Simulation summary

1. In3AlP4 (space group I-42m, No. 121): DFT-PBE volume 25 Å³ per atom
2. delafossite LaCuO2 (space group R-3m), neutral Cu vacancy, 32-atom cell: DFT-PBEsol net spin moment of the cell 0.999 μB, largest spin moment on one atom 0.132 μB
3. nickel monosilicide (space group Pmmn, No. 59), (010) surface plane, 9.8 Å thick: vdW-DF2 density of states within about 0.2 eV of the Fermi level 0.377 states/eV per atom
4. ReRu (space group R-3m, No. 166): LDA (VWN) density of states within about 0.2 eV of the Fermi level 0.976 states/eV per atom, mean Fermi velocity 5.706 10⁵ m/s
5. Sr2CaF6 (space group P-3m1, No. 164), neutral missing Sr atom (v(Sr)), 36 atoms per supercell: DFT (LDA) net spin moment of the cell 2 μB, largest spin moment on one atom 0.195 μB
6. GST124 (space group R-3m, No. 166), Li-for-Ge substitution (Li(Ge)), substitution level 1/4: DFT-PBEsol substitution energy -1.0 eV
7. Cd2TeS (space group P-4m2), neutral Te vacancy, 32-atom cell, from the pure elements: PET-OMAD-S (machine-learned potential) defect formation energy 2.1 eV
8. TaNbO5 (space group C2/m, No. 12), neutral missing Nb atom (v(Nb)), 28 atoms per supercell: LAK net spin moment of the cell 1 μB, largest spin moment on one atom 0.389 μB
9. L21 NbRu2Al: DFT-r2SCAN (remark: doubtful: it includes the strain energy of another functional's geometry) energy of formation -0.7 eV per atom
10. 1T-hafnium disulfide (space group P-3m1, No. 164), As-for-S substitution (As(S)), doped at 1 in 18, biaxially strained by -1% in the (0001) plane: DFT-PBE (remark: doubtful) net spin moment of the cell 0.333 μB, largest spin moment on one atom 0.151 μB
11. WAlN2 (space group P3m1, No. 156), (11-20) surface plane, 4.5 Å thick: DFT-PBE work function 3.4 eV
12. Li9Al4 (space group P-1), Si substituting for Al (site 2 of 2), 1 in 8: DFT-PBE lattice constant a 4.412 Å, lattice constant b 5.329 Å, lattice constant c 9.546 Å, mean distance from the doped site to its 14 nearest neighbours 2.903 Å, change in volume per atom -2.204 %
13. Ca2SiCO6 (space group R32): DFT-PBE computed widest gap near the Fermi level 3.753 eV, computed gap between filled and empty levels 3.753 eV
14. NiFe (space group R-3m, No. 166): EAM (force field) volume 11 Å³ per atom [observed: NiFe (P4/mmm): volume 11.49 Å³/atom (diffraction)]
15. In2GaAl3Sb2As4 (space group Cm, No. 8): DFT-r2SCAN volume 27 Å³ per atom
16. HgZnSe2 (space group P3m1, No. 156): DFT-PBEsol volume 25 Å³ per atom